DFT results

| formula | space group | system | theory | remark | result | expt. |
|---|---|---|---|---|---|---|
| CdZnS₂ | P4̄m2, #115 | -4.5% [100] uniaxial strain | PBE | - | lattice parameter c 5.907 Å; crystallographic density D_x 4.455 g/cm³; mean NN distance 2.405 Å; smallest first-neighbour distance of zinc 2.352 Å; longest Zn–X distance (X = first-shell neighbor) 2.375 Å; strain averaged over the two transverse directions 1.365 % | - |
| BAs | P63/mmc | -3% biaxial strain in the (0001) plane | rev-vdW-DF2 | - | mean atomic volume 17.1 A^3/atom | unstrained BAs (F-43m): volume 13.63 Å³/atom (diffraction) |
| CdS | P6₃mc, #186 | - | PBEsol | without LO-TO splitting | ω_max(Γ) 297 cm^-1 | CdS (F-43m): highest zone-centre phonon 246 cm⁻¹ (film, 4.1 nm, 100 K, in situ resonant Raman) |
| HfZr₂SnO₈ | Amm2, #38 | - | LDA | doubtful: it includes the strain energy of another functional's geometry | ΔH_f -3.40 eV/atom | - |
| Ag₃AuCl₄ | P4̄3m, #215 | - | PET-OMat-S (machine-learned potential) | - | ΔH_f -0.44 eV/atom | - |
| BaPbTiO4 | I4mm | - | PBEsol | doubtful | average electron effective mass 0.67 mₑ | - |
| Ag₃Cu₂NiSn₂ | Pm, #6 | - | PBE | - | near-Fermi-level density of states (DOS, window half-width ≈ 0.2 eV) 0.360 states/eV per atom | - |
| TaNbW2 | C2/c | - | optB88-vdW | - | near-Fermi-level density of states (DOS, window half-width ≈ 0.4 eV) 0.702 states/eV per atom; total energy minus that of the C2/m configuration in which 44% of pairs are unlike -0.833 meV per atom | - |